{"formula": "InAlSb2", "sg": "P-4m2", "case": "-1% uniaxial strain along [100]", "xc": "DFT (PBEsol)", "remark": "without LO-TO splitting", "top zone-centre optical mode [cm-1]": 310}
{"formula": "ZrO₂", "sg": "Pbcn", "xc": "rigid-ion Morse (force field)", "remark": "without LO-TO splitting", "top zone-centre optical mode [cm-1]": 900, "experiment": "ZrO2 (monoclinic, P21/c): highest zone-centre phonon 757 cm⁻¹ (highest Raman-active mode, Raman spectroscopy)"}
{"formula": "LiInO2", "sg": "I41/amd", "xc": "DFT (PBEsol)", "remark": "without LO-TO splitting", "top zone-centre optical mode [cm-1]": 544}
{"formula": "HfNiSi", "sg": "F4̄3m", "xc": "DFT (PBE)", "remark": "without LO-TO splitting", "top zone-centre optical mode [cm-1]": 296}
{"formula": "rock-salt VC", "sg": "Fm-3m", "case": "+1.6% biaxial strain in the (001) plane", "xc": "RPBE", "remark": "without LO-TO splitting", "top zone-centre optical mode [cm-1]": 541}
{"formula": "InHF₂", "sg": "P4/mmm", "case": "(001) in-plane biaxial strain of +1.5%", "xc": "DFT (PBE)", "remark": "without LO-TO splitting", "top zone-centre optical mode [cm-1]": 1740}
{"formula": "Cs4HfSnCl12", "sg": "R-3m", "xc": "DFT-LDA", "remark": "without LO-TO splitting", "top zone-centre optical mode [cm-1]": 337}
{"formula": "antifluorite Li₂O", "xc": "DFT (PBE)", "remark": "without LO-TO splitting", "top zone-centre optical mode [cm-1]": 522, "experiment": "highest zone-centre phonon 520 cm⁻¹ (antifluorite, powder, Raman spectroscopy)"}